| Formula | Space group | Case | Functional | Remark | Result | lab value |
|---|---|---|---|---|---|---|
| Co2Al2Pb | P-3m1 | - | r²SCAN-L | - | V/N 15.5 Å^3/atom | - |
| Bi3InS2Te4 | R3m | - | r²SCAN | - | orientationally averaged effective hole mass (harmonic average) 0.344 m₀ | - |
| InAlCuAgTe4 | I-4 | - | HSE03 | - | calculated minimum direct energy gap 0.831 eV | - |
| InNi8CuSn2 | P3m1 | on the lattice of PdNi8CuSn2 | r²SCAN+rVV10 | - | N(E) within ~0.4 eV of EF 0.745 states/eV per atom | - |
| C11H20P2O3 | P1 | - | HSE06+D3(BJ) | - | calculated minimum direct energy gap 4.505 eV | - |
| 4H-ZnS | - | uniaxially strained by +2% along [0001] | GGA-PBEsol | - | calculated minimum direct energy gap 2.004 eV | unstrained ZnS (4H, P63mc): band gap = 3.85 eV |
| CaIn2I4 | C2/m | - | r²SCAN | without LO-TO splitting | top zone-centre optical mode 182 cm^-1 | - |
| Sb2RuFeO6 | Cm | - | r²SCAN | - | ΔHf -1.24 eV per atom | - |
| Li3AsSSe3 | Amm2 | ordering with Cm symmetry, 42% of pairs unlike | r²SCAN | - | mass density 3.250 g/cm^3; average nearest-neighbour interatomic distance 2.341 Å; lattice parameter a 8.206 Å; unit-cell parameter b 7.973 Å; unit-cell edge length c 11.39 Å | - |
| Ti6O | P-31c | - | r²SCAN | - | lattice parameter a 5.109 Å; unit-cell edge length c 9.462 Å; mass density 4.707 g/cm^3; average nearest-neighbour interatomic distance 2.091 Å; shortest Ti–neighbor distance in the first coordination shell 2.091 Å; maximum first-shell bond length around titanium 2.091 Å | a = 5.14, c = 9.48 Å (diffraction) |
| TiHf4S5Se5 | P3m1 | - | r²SCANh | doubtful: the run may have ended in a false, metastable or unconverged electronic or spin state | calculated minimum direct energy gap 0.574 eV | - |
| InZnAgSe3 | Cm | - | r²SCAN | without LO-TO splitting | top zone-centre optical mode 231 cm^-1 | - |
| GaCuBeS3 | Cc | - | MS1 | doubtful | orientationally averaged effective hole mass (harmonic average) 0.837 m₀ | - |
| Rb2PdH6 | Fm-3m | +1% biaxial strain in the (001) plane, other dimensions held | GW (G0W0 from r²SCAN) | - | calculated minimum direct energy gap 6.203 eV | - |
| C11H24Cl6In2Te2 | P-1 | - | mBEEF | - | calculated minimum direct energy gap 4.081 eV | - |
| ZnAuSr2 | P2_1/m | (001) in-plane biaxial strain of +1.5%, no out-of-plane cell relaxation | r²SCAN | - | N(E) within ~0.2 eV of EF 0.702 states/eV per atom; strain energy 2.839 meV/atom; average of the two in-plane principal stresses (tension taken as positive) 1.049 GPa | - |
| Mo2Ti2WC5 | R3m | - | GGA-PBEsol | - | V/N 10.1 Å^3/atom | - |
| InNb8 | I4/mmm | - | r²SCAN | - | N(E) within ~0.2 eV of EF 1.025 states/eV per atom; Voigt–Reuss–Hill shear modulus 37.38 GPa; VRH Young's modulus 104.2 GPa; second-order elastic constant C11 197.9 GPa; second-order elastic constant C12 163.1 GPa; second-order elastic constant C13 126.5 GPa | - |
| HgCs2Se2 | C2/m | - | GGA-PBEsol | - | shortest Hg–neighbor distance in the first coordination shell 2.431 Å; maximum first-shell bond length around mercury 2.431 Å | - |
| ScGaH4F2 | I4/mmm | - | HSE | - | calculated band gap Eg 3.21 eV | - |
| MnRhCoAl | P-42m | - | GGA-PBEsol | - | energy difference ΔE with respect to the F-43m ordered configuration 24.80 meV/atom; Poisson's ratio (Voigt–Reuss–Hill average) 0.290; polycrystalline longitudinal sound velocity 6.469 km/s; polycrystalline shear wave velocity 3.520 km/s; Debye temperature from elastic constants 506.7 K | - |
| CrPd6In | P4/mmm | +0.5% uniaxial strain along [100] | CHGNet 0.3.0 (machine-learned potential) | - | strain energy 0.050 meV/atom; uniaxial stress σ (positive in tension) 0.224 GPa | - |
| C8H6N2O2Te4 | P-1 | - | TASK | - | N(E) within ~0.4 eV of EF 0.080 states/eV per atom | - |
| InAu2PdCu | P3m1 | - | r²SCAN | doubtful: it includes the strain energy of another functional's geometry | ΔHf -0.17 eV per atom | - |
| Co6PtGe4 | P3m1 | +3% biaxial strain in the (0001) plane, other dimensions held | GGA-PBEsol | - | N(E) within ~0.4 eV of EF 1.134 states/eV per atom; spin polarization ratio near the Fermi energy -41.38 %; maximum atom-resolved spin moment 1.506 μ_B; strain energy 30.51 meV/atom; average of the two in-plane principal stresses (tension taken as positive) 11.93 GPa | - |
| Ag4ZnMgSi2S8 | Amm2 | - | r²SCANh | - | calculated band gap Eg 2.37 eV | - |
| Nb3TiB2Sn2 | P3m1 | - | HSE | - | ΔHf -0.57 eV per atom | - |
| kesterite SnZnCu2Se4 | - | uniaxially strained by -2% along [100] | GGA-PBEsol | - | calculated band gap Eg 0.00 eV | unstrained SnZnCu2Se4 (tetragonal (kesterite or stannite), I-4): band gap = 0.95 eV (300 K, spectroscopic ellipsometry) |
| InMoNbC | P-3m1 | - | r²SCAN+SOC | - | N(E) within ~0.2 eV of EF 0.503 states/eV per atom | - |
| Zn3Pb4Te7 | R3m | - | GGA-PBEsol | - | lattice parameter a 4.282 Å; unit-cell edge length c 75.26 Å; mass density 7.996 g/cm^3; average nearest-neighbour interatomic distance 3.004 Å | - |
| ordered HfSe0.5S0.5 | P-3m1 | same cell size and shape as Ti2SeS | SOGGA | - | calculated band gap Eg 0.00 eV | - |
| InAlGa4N6 | R3 | - | GGA-PBEsol | - | second-order elastic constant C13 94.31 GPa; second-order elastic constant C33 345.3 GPa; second-order elastic constant C44 83.45 GPa; Poisson's ratio (Voigt–Reuss–Hill average) 0.271; HV (empirical estimate) 14.65 GPa; polycrystalline longitudinal sound velocity 7.229 km/s | - |